- clinopyroxene MgGeO3 (C2/c): SevenNet-l3i5 (machine-learned potential) volume per atom 11.3 Å3/atom; vs experiment: volume = 10.88 Å³/atom (293 K, diffraction)
- Ti2CN (P4/mmm, tetragonal): PET-OMAD-S (machine-learned potential) volume per atom 9.5 Å3/atom